First-principles data

Calculations on rhombohedral caesium germanium bromide with PBE yield a lattice parameter a of 8.044 Å, a unit cell dimension c of 10.37 Å, a calculated density of 3.818 g/cc, a mean distance to the closest neighbouring atom of 2.859 Å and a shortest interatomic distance of 2.567 Å. When CsGeBr3 (R3m) is measured, a = 7.905, c = 9.976 Å (powder X-ray diffraction).

Calculations on Cl substituting for Se in CdZnSSe (space group R3m) (1 in 7) with LDA yield a lattice parameter a of 4.033 Å, a unit cell dimension c of 19.75 Å, an average nearest-neighbor distance at the 4-coordinate dopant site of 2.615 Å and a relative change in volume per atom of 1.556 %.

With PBEsol, we obtain for a boron substitutional on carbon in ScNbCS (space group R3m, No. 160) (25% B substitution) a lattice parameter a of 3.322 Å, a unit cell dimension c of 17.68 Å, an average nearest-neighbor distance at the 6-coordinate dopant site of 2.277 Å and a relative change in volume per atom of 1.234 %.

With r2SCAN, we obtain for a germanium substitutional on gallium (site 3 of 6) in Ga3N2P (space group P3m1, No. 156) (substitution level 1/18) a lattice parameter a of 3.408 Å, a unit cell dimension c of 16.91 Å, a mean shortest interatomic distance from the doping site of 1.912 Å and a relative change in volume per atom of 0.693 %.

With PBEsol, we obtain for LaIn6 (space group P4/nbm, No. 125) a lattice parameter a of 6.580 Å, a unit cell dimension c of 8.544 Å, a calculated density of 7.433 g/cc, a mean distance to the closest neighbouring atom of 2.925 Å and an avg. distance from In to its 5 NNs of 3.018 Å.

With PBE+D3(BJ), we obtain for In3GaTeSe3 (space group P3m1, No. 156) a lattice parameter a of 4.041 Å, a unit cell dimension c of 16.86 Å, a calculated density of 5.423 g/cc, a mean distance to the closest neighbouring atom of 2.652 Å and an avg. distance from Ga to its 4 NNs of 2.657 Å.

With r2SCAN, we obtain for TiMo (space group Cmmm, No. 65) a lattice parameter a of 3.180 Å, a b-axis lattice constant of 4.666 Å, a unit cell dimension c of 4.274 Å, a calculated density of 7.532 g/cc, a mean distance to the closest neighbouring atom of 2.663 Å and a shortest interatomic distance of 2.663 Å.

With LDA, we obtain for CuAu-ordered GaAlAs2 (space group P-4m2) a lattice parameter a of 3.986 Å and a unit cell dimension c of 5.629 Å.

Calculations on In2AlP3 (space group P3m1, No. 156) with PBE yield a lattice parameter a of 4.101 Å and a unit cell dimension c of 10.06 Å.

Calculations on a chlorine substitutional on selenium (next to 3 Ga) in ScInGa2Se6 (space group P-3m1, No. 164) (substitution level 1/18) with r2SCAN yield a lattice parameter a of 3.981 Å, a unit cell dimension c of 18.16 Å, an average nearest-neighbor distance at the 3-coordinate dopant site of 2.520 Å and a relative change in volume per atom of 0.207 %.

With PBEsol, we obtain for orthorhombic palladium disulfide a lattice parameter a of 5.453 Å, a b-axis lattice constant of 5.531 Å, a unit cell dimension c of 7.487 Å, a calculated density of 5.016 g/cc, a mean distance to the closest neighbouring atom of 2.168 Å and a shortest interatomic distance of 2.097 Å. Measurements on it find a = 5.46, b = 5.541, c = 7.531 Å (powder, on the paper's own axes) and a density of 4.91 g/cm³.

Calculations on a tungsten substitutional on hafnium in HfZr3C3N (space group R3m, No. 160) (substitution level 1/4) with PBEsol yield a lattice parameter a of 3.265 Å, a unit cell dimension c of 31.95 Å, an average nearest-neighbor distance at the 6-coordinate dopant site of 2.234 Å and a relative change in volume per atom of -1.020 %.

With PBE, we obtain for dimagnesium plumbide (space group Fm-3m, No. 225) a lattice parameter a of 6.926 Å, a calculated density of 5.115 g/cc, a mean distance to the closest neighbouring atom of 2.999 Å and a shortest interatomic distance of 2.999 Å. When it is measured, a = 6.836 Å (300 K) and the density is 5.1 g/cm³ (antifluorite).

Calculations on a phosphorus substitutional on germanium (6-fold site) in Ge3F8 (space group P2_1/c, No. 14) (16.7% P substitution) with r2SCAN+rVV10 yield a lattice parameter a of 4.857 Å, a b-axis lattice constant of 5.078 Å, an average nearest-neighbor distance at the 6-coordinate dopant site of 1.621 Å and a relative change in volume per atom of 3.068 %.

With r2SCAN, we obtain for a tin substitutional on indium (next to 3 As and 1 P) in CuPt-ordered In2PAs (substitution level 1/14) a lattice parameter a of 4.251 Å, a unit cell dimension c of 21.02 Å, an average nearest-neighbor distance at the 4-coordinate dopant site of 2.618 Å and a relative change in volume per atom of 1.320 %.

With PBEsol, we obtain for a barium substitutional on strontium (10-fold site) in Sr4As2O (space group I4/mmm, No. 139) (substitution level 1/20) a lattice parameter a of 4.806 Å, a unit cell dimension c of 16.33 Å, an average nearest-neighbor distance at the 2-coordinate dopant site of 3.129 Å and a relative change in volume per atom of 0.868 %.

Calculations on a substitutional antimony dopant in elemental silicon (space group R-3m, No. 166) ((111)-oriented, in-plane biaxial strain of -2.4%, 1 of 32 sites doped) with PBEsol yield a lattice parameter a of 3.751 Å, a unit cell dimension c of 9.633 Å, an average nearest-neighbor distance at the 4-coordinate dopant site of 2.544 Å and a relative change in volume per atom of 1.131 %.

With r2SCAN+D3(BJ), we obtain for 4Ha-niobium(IV) selenide a lattice parameter a of 3.458 Å, a unit cell dimension c of 25.24 Å, a calculated density of 6.374 g/cc, a mean distance to the closest neighbouring atom of 2.596 Å and an average interlayer distance d of 6.310 Å. When it is measured, a = 3.449, c = 25.19 Å (layered hexagonal) and the density is 6.28 g/cm³ (layered hexagonal).

With PBE, we obtain for a bismuth substitutional on tellurium in PbSnSTe (space group R3m, No. 160) (substitution level 1/7) a lattice parameter a of 4.382 Å, a unit cell dimension c of 21.58 Å, an average nearest-neighbor distance at the 6-coordinate dopant site of 3.172 Å and a relative change in volume per atom of -2.002 %.

With LDA, we obtain for ZrTiN2 (space group P4/mmm, No. 123) a lattice parameter a of 3.096 Å and a unit cell dimension c of 4.374 Å.

With PBE+D3(BJ), we obtain for Sn2TeSSe2 (space group P2/m, No. 10) a lattice parameter a of 6.702 Å, a b-axis lattice constant of 3.869 Å, a unit cell dimension c of 12.09 Å, a calculated density of 5.879 g/cc, a mean distance to the closest neighbouring atom of 2.719 Å and a ∠(a, c) of the conventional cell of 90.79 deg.

Calculations on a magnesium substitutional on indium (site 2 of 2) in In3GaP4 (space group Pmm2, No. 25) ((001)-oriented, in-plane biaxial strain of +1.5%, 1 of 12 sites doped) with PBEsol yield a lattice parameter a of 4.134 Å, a b-axis lattice constant of 8.286 Å, a unit cell dimension c of 5.655 Å, an average nearest-neighbor distance at the 4-coordinate dopant site of 2.528 Å and a relative change in volume per atom of -0.401 %.

Calculations on β′-molybdic oxide with PBEsol yield a lattice parameter a of 7.257 Å, a b-axis lattice constant of 7.649 Å and a unit cell dimension c of 10.68 Å. Experimentally, it has a = 7.425 Å (neutron powder diffraction, on the paper's own axes).

With PBEsol, we obtain for InGaPAs (space group P3m1, No. 156) a lattice parameter a of 4.055 Å, a unit cell dimension c of 6.741 Å, a calculated density of 5.025 g/cc, a mean distance to the closest neighbouring atom of 2.471 Å and a shortest interatomic distance of 2.444 Å.